First-principles data

DFT-PBEsol predicts that B19 VPt (Pmma, No. 51) has an atomic volume of 14 Å³/atom. Experimentally, VPt (P4/mmm) has a volume of 14.08 Å³/atom (diffraction).

DFT-r2SCAN predicts that ReSnTeS2Se (Cm, No. 8) (remark: doubtful: it includes the strain energy of another functional's geometry) has a ΔHf of -0.3 eV/atom.

PET-OMat-S (machine-learned potential) predicts that ordered Hf0.75Ti0.25O2 (R-3m, No. 166) has an atomic volume of 11 Å³/atom.

DFT-r2SCAN predicts that niobium dicarbide (NbC2) (P6/mmm, No. 191) has a density of states within about 0.2 eV of the Fermi energy of 0.439 states/eV per atom and an average band velocity magnitude at EF of 8.377 10⁵ m/s.

HSEsol gives CaLaFe4Ge4 (P4/mmm, No. 123) (on the lattice of CaLaRu4Ge4) a computed electronic band gap of 0.0 eV.

vdW-DF3-opt1 predicts that tetragonal Mo2B (I4/mcm) has a density of states within about 0.2 eV of the Fermi energy of 0.712 states/eV per atom.

DFT-PBEsol gives AlPd2Cu (P4/mmm, No. 123) a density of states within about 0.2 eV of the Fermi energy of 0.188 states/eV per atom, an average band velocity magnitude at EF of 6.817 10⁵ m/s, a polycrystalline shear modulus in the Voigt-Reuss-Hill approximation of 78.54 GPa, a polycrystalline Young's modulus (Hill) of 206.0 GPa, a stiffness matrix element C11 of 266.5 GPa and a stiffness matrix element C12 of 132.2 GPa.

HSE06+D3(BJ) predicts that C14H10 (P21) (at 3 GPa) (remark: without LO-TO splitting) has a highest optical phonon frequency at Γ of 3276 cm^-1. When C14H10 (P21) at ambient pressure is measured, the highest zone-centre phonon is 3088 cm⁻¹ (295 K, Raman scattering).

WC predicts that Li6LaSc (P4/mmm, No. 123) has a computed electronic band gap of 0.0 eV.

DFT-PBEsol predicts that Hf2V3Mo2 (R-3m, No. 166) has an atomic volume of 16 Å³/atom.

HSE06@PBE gives cesium hexafluorostannate (Cs2SnF6) (Fm-3m, No. 225) (on the lattice of Cs2GeF6) a computed electronic band gap of 8.1 eV.

ωB97X predicts that Cu2BiScSe4 (Pmm2, No. 25) (remark: doubtful: it includes the strain energy of another functional's geometry) has a relative energy E_rel (reference: I-42m ordering) of -2.050 meV atom⁻¹.

DFT-PBEsol gives FeCo3Ni2 (Cmmm) (remark: without LO-TO splitting) a highest optical phonon frequency at Γ of 279 cm^-1.

PET-OMAD-S+D3(BJ) (machine-learned potential) gives C5H5Br5 (P21/c) a lowest q = 0 optical phonon frequency ν_opt (minus sign if imaginary) of 27.43 cm^-1.

DFT-PBEsol predicts that YTiNO2 (I212121) has a vt (polycrystal) of 4.305 km/s and an elastic Debye temperature θD of 636.7 K.

mBEEF gives MgY2 (I4/mmm) (on the lattice of MgLa2) a density of states within about 0.2 eV of the Fermi energy of 1.309 states/eV per atom and an average band velocity magnitude at EF of 2.051 10⁵ m/s.

DFT-r2SCAN predicts that TaGe (P2_13, No. 198) has a computed electronic band gap of 0.0 eV.

MACE-MPA-0 (machine-learned potential) predicts that TaMo2 (P6_3/mmc, No. 194) has a bulk modulus K of 225 GPa.

DFT-HSE06 gives ordered CaSe0.8Te0.2 (I4/m, No. 87) (remark: doubtful) an electron effective mass m* of 0.37 m0.

rigid-ion Morse (force field) predicts that Al2Ge2O7 (C2/c) has an atomic volume of 11 Å³/atom. Measurements on it find a volume of 11.39 Å³/atom (diffraction).

DFT-r2SCAN predicts that alpha-silver antimony sulfide (C2/c, No. 15) (+2.4% biaxial strain in the (100) plane) has an electron effective mass m* of 0.67 m0.

HISS gives V6MnCo (Cmmm, No. 65) (at 2.5 GPa) a computed electronic band gap of 0.0 eV.

HSE03 gives mu-Nb6Ni7 a computed electronic band gap of 0.0 eV.

DFT-PBEsol gives NbZnCd2In3 (C2/m, No. 12) an atomic volume of 21 Å³/atom.

DFT-PBEsol predicts that Sc6BC (P2/m) has an atomic volume of 20 Å³/atom.

DFT-r2SCAN gives CaLiGa3 (I-4m2, No. 119) (-4.5% uniaxial strain along [100]) an atomic volume of 19 Å³/atom.

DFT-r2SCAN gives PdCo2Sn4 (C2/m, No. 12) (-0.8% biaxial strain in the (100) plane) a density of states within about 0.2 eV of the Fermi energy of 0.580 states/eV per atom, an E_strain of 1.464 meV atom⁻¹ and a direction-averaged in-plane stress σip (positive for tension) of -1.677 GPa.

DFT-PBEsol gives Sn4Si7C (Pm, No. 6) (+1% biaxial strain in the (010) plane) a density of states within about 0.4 eV of the Fermi energy of 0.165 states/eV per atom, an E_strain of 1.888 meV atom⁻¹ and a direction-averaged in-plane stress σip (positive for tension) of 1.396 GPa.

rMS-RPBEl gives Co6NiTa2V2 (P3m1, No. 156) a density of states within about 0.4 eV of the Fermi energy of 0.894 states/eV per atom.

SevenNet-l3i5 (machine-learned potential) predicts that Y2FePt3Si4 (P-4m2) has an atomic volume of 17 Å³/atom.

DFT-r2SCAN gives NbCr5 (Cmmm, No. 65) a density of states within about 0.2 eV of the Fermi energy of 0.589 states/eV per atom.

DFT-HSE06 predicts that MgSc2Fe (P4/mmm, No. 123) (remark: doubtful: differences from other cells or methods may come from unequal k-meshes, smearings or other settings) has a polycrystalline shear modulus in the Voigt-Reuss-Hill approximation of 57.12 GPa, a polycrystalline Young's modulus (Hill) of 136.0 GPa, a stiffness matrix element C11 of 190.5 GPa, a stiffness matrix element C12 of 11.89 GPa, a stiffness matrix element C13 of 44.86 GPa and a stiffness matrix element C33 of 94.56 GPa.